Computed values

orthorhombic intermetallic AgSn4 [Ccce] by LDA (VWN) → DOS near EF (about ±0.4 eV) 0.442 states/eV per atom
Ca2Pt4NiGe3 [P-4m2], neutral Ge-on-Pt antisite (site 3 of 3), 30-atom cell, from the pure elements by PBEsol → formation energy 0.8 eV
H3OBr, neutral H vacancy (VH) in a sheet, 35 atoms per supercell, pure elements as reference by r²SCAN+D3(BJ)-ATM → formation energy 2.2 eV
orthorhombic Zr3TaN2 (zirconium tantalum nitride) [Cmcm] by HSE06 → DOS near EF (about ±0.4 eV) 0.337 states/eV per atom
monoclinic Sc4CN [C2/m], (010) slab, film thickness 4.9 Å by r2SCAN → work function φ 3.1 eV
rhombohedral Cd3HgZn3Te7 (cadmium mercury zinc telluride) [R3m], Al dopant on a Zn site (AlZn) (site 1 of 3), 1 out of 9 by MACE-MPA-0 (machine-learned potential) → energy of substitution 0.6 eV
YHf2Rh3 [P4/mmm], (101) surface, 9.2 Å film by PBEsol → surface energy σ 2.1 J/m^2
orthorhombic intermetallic Ni2AgIn3 [Cmmm], Au dopant on an Ag site (AuAg), 1 out of 6 by HSE06 → DOS near EF (about ±0.4 eV) 0.329 states/eV per atom
orthorhombic intermetallic Ag4Cu [Pmmm] by PBEsol → DOS near EF (about ±0.2 eV) 0.252 states/eV per atom
SrCaSn, (110) film, about 11 Å thick by r2SCAN → IP 3.3 eV
TlCO2H, thin film exposing the (001) face, thickness ≈ 9 Å by optB88-vdW → IP 6.4 eV
L21 TmPd2Sn by PBEsol → volume 19 A^3/atom; vs measured: volume = 19.14 Å³/atom (diffraction)